{"formula": "ZrP2", "sg": "P6/mmm, hexagonal", "xc": "r2SCAN meta-GGA", "calculated energy band gap [eV]": 0.00}
{"formula": "SiWO5", "sg": "Pm, monoclinic", "case": "(001)-plane biaxial strain: +1.5%", "xc": "HSE06@PBE", "calculated energy band gap [eV]": 4.17}
{"formula": "HfZr2Ti3N6", "sg": "Cm", "case": "-3% biaxial strain in the (001) plane", "xc": "optB88-vdW", "calculated energy band gap [eV]": 0.00}
{"formula": "SnSi4Ge5", "sg": "I-4m2, tetragonal", "xc": "HSE06 hybrid DFT", "calculated energy band gap [eV]": 0.83}
{"formula": "BaAlSiH", "sg": "P3m1, trigonal", "xc": "GW (G₀W₀@PBE)", "calculated energy band gap [eV]": 1.16}
{"formula": "CdCl2", "sg": "P-3m1", "xc": "PBE+D3(BJ)", "calculated energy band gap [eV]": 3.49, "lab value": "CdCl2 (R-3m): band gap 6.4 eV (single crystal, near-normal-incidence reflectance)"}
{"formula": "TaIrSi2", "sg": "Pmn2_1, orthorhombic", "case": "(001)-plane biaxial strain: +3%", "xc": "DFT-LDA", "calculated energy band gap [eV]": 0.00}
{"formula": "SnGeSi2O8", "sg": "C2", "case": "-2.4% biaxial strain in the (100) plane", "xc": "HSE06@PBE", "calculated energy band gap [eV]": 5.12}